GaBN2 [P-4m2] (+1% uniaxial strain along [110]) was studied in HSE06, where its a equals 2.825 Å, its lattice parameter c equals 4.199 Å, its theoretical density equals 5.381 g cm⁻³, its average nearest-neighbor distance ⟨dNN⟩ equals 1.705 Å, its distance from nitrogen to the closest atom in its first coordination shell equals 1.643 Å and its largest N–ligand distance in the first coordination shell equals 1.643 Å.

hexagonal AuCu2Sn3 [P6_3/mmc, #194] was studied in r2SCAN, where its a equals 4.211 Å, its lattice parameter c equals 15.64 Å, its theoretical density equals 9.407 g cm⁻³ and its average nearest-neighbor distance ⟨dNN⟩ equals 2.628 Å.

monoclinic C2H5N3O3 [Cc, #9] was studied in r²SCAN+D3(BJ), where its a equals 9.373 Å, its unit-cell edge length b equals 3.563 Å, its lattice parameter c equals 12.64 Å, its theoretical density equals 1.884 g cm⁻³, its average nearest-neighbor distance ⟨dNN⟩ equals 1.087 Å and its conventional unit cell angle β equals 96.13 deg. As measured, it has a = 9.397, b = 3.673, c = 12.751 Å (single crystal, 77 K, single-crystal X-ray diffraction, on the paper's own axes).

tetragonal CdMgRh8Si2Zn4 [I4/mmm, #139] was studied in r2SCAN, where its a equals 5.952 Å, its lattice parameter c equals 12.26 Å, its theoretical density equals 9.773 g cm⁻³, its average nearest-neighbor distance ⟨dNN⟩ equals 2.563 Å, its distance from rhodium to the closest atom in its first coordination shell equals 2.524 Å and its largest Rh–ligand distance in the first coordination shell equals 2.998 Å.

Within PBEsol, monoclinic BiInS2 [C2/m, #12] (at 3 GPa) is found to have an a of 16.80 Å, a unit-cell edge length b of 3.660 Å, a lattice parameter c of 6.295 Å, a theoretical density of 6.698 g cm⁻³, an average nearest-neighbor distance ⟨dNN⟩ of 2.596 Å and a distance from sulfur to the closest atom in its first coordination shell of 2.556 Å.

Within HSE06, R-Nb2O5 (+1.2% uniaxial strain along [001]) is found to have an a of 12.79 Å, a unit-cell edge length b of 3.808 Å, a lattice parameter c of 4.014 Å, a theoretical density of 4.514 g cm⁻³, an average nearest-neighbor distance ⟨dNN⟩ of 1.840 Å and a distance from niobium to the closest atom in its first coordination shell of 1.754 Å. Experiment gives unstrained Nb2O5 (phase not stated) a density of 4.47 g/cm³ (theoretical (fully dense)).

Within HSE06, monoclinic Ag2S4SiZn [Pc, #7] (+3% uniaxial strain along [010]) is found to have an a of 6.399 Å, a unit-cell edge length b of 6.798 Å, a lattice parameter c of 10.09 Å, a theoretical density of 4.259 g cm⁻³, an average nearest-neighbor distance ⟨dNN⟩ of 2.267 Å and a distance from silicon to the closest atom in its first coordination shell of 2.130 Å. When unstrained Ag2S4SiZn (monoclinic, Pc) is measured, the density is 4.366 g/cm³ (calculated from X-ray cell).

Within r2SCAN, rhombohedral Ge8Ir6MoW [R3, #146] (at 12 GPa) is found to have an a of 6.863 Å, a lattice parameter c of 16.89 Å, a theoretical density of 14.57 g cm⁻³, an average nearest-neighbor distance ⟨dNN⟩ of 2.458 Å, a distance from iridium to the closest atom in its first coordination shell of 2.449 Å and a largest Ir–ligand distance in the first coordination shell of 2.498 Å.

Within r2SCAN, GeTa4C4Sn [I-4] is found to have an a of 7.941 Å, a lattice parameter c of 5.115 Å, a theoretical density of 9.918 g cm⁻³ and an average nearest-neighbor distance ⟨dNN⟩ of 2.127 Å.

Within r2SCAN, BaCa3Rh6Cu2 [R3m] (-1.2% uniaxial strain along [0001]) is found to have an a of 5.419 Å, a lattice parameter c of 25.22 Å, a theoretical density of 7.783 g cm⁻³, an average nearest-neighbor distance ⟨dNN⟩ of 2.744 Å, a distance from rhodium to the closest atom in its first coordination shell of 2.578 Å and a largest Rh–ligand distance in the first coordination shell of 3.165 Å.

Within r2SCAN, monoclinic Cs3F6Rh [C2/m, #12] (+1% uniaxial strain along [010]) is found to have an a of 11.41 Å, a unit-cell edge length b of 6.589 Å, a lattice parameter c of 6.854 Å, a theoretical density of 4.785 g cm⁻³, an average nearest-neighbor distance ⟨dNN⟩ of 2.288 Å and a distance from rhodium to the closest atom in its first coordination shell of 1.994 Å.

Within r2SCAN, tetragonal GaTi2Zn [P4/mmm, #123] (+3.6% biaxial strain in the (001) plane) is found to have an a of 4.147 Å, a lattice parameter c of 3.645 Å, a theoretical density of 6.115 g cm⁻³, an average nearest-neighbor distance ⟨dNN⟩ of 2.761 Å, a distance from zinc to the closest atom in its first coordination shell of 2.761 Å and a largest Zn–ligand distance in the first coordination shell of 2.932 Å.

tetragonal CdMgSTe [I-4m2, #119] was studied in r2SCAN, where its a equals 5.730 Å, its lattice parameter c equals 11.38 Å, its theoretical density equals 5.269 g cm⁻³, its average nearest-neighbor distance ⟨dNN⟩ equals 2.666 Å, its distance from cadmium to the closest atom in its first coordination shell equals 2.641 Å and its largest Cd–ligand distance in the first coordination shell equals 3.050 Å.

Lu2SSe2 [Immm] (+1% uniaxial strain along [001]) was studied in r2SCAN, where its a equals 3.885 Å, its unit-cell edge length b equals 5.559 Å, its lattice parameter c equals 12.13 Å, its theoretical density equals 6.843 g cm⁻³, its average nearest-neighbor distance ⟨dNN⟩ equals 2.741 Å and its distance from lutetium to the closest atom in its first coordination shell equals 2.711 Å.

Within r2SCAN, Hf4InGaN2 [P-6m2] is found to have an a of 3.214 Å, a lattice parameter c of 14.28 Å, a theoretical density of 12.05 g cm⁻³ and an average nearest-neighbor distance ⟨dNN⟩ of 2.421 Å.

tetragonal InMg4Pd3 [P4/mmm, #123] (-2.4% uniaxial strain along [001]) was studied in r2SCAN, where its a equals 4.526 Å, its lattice parameter c equals 6.636 Å, its theoretical density equals 6.491 g cm⁻³, its average nearest-neighbor distance ⟨dNN⟩ equals 2.768 Å, its distance from magnesium to the closest atom in its first coordination shell equals 2.728 Å and its largest Mg–ligand distance in the first coordination shell equals 3.200 Å.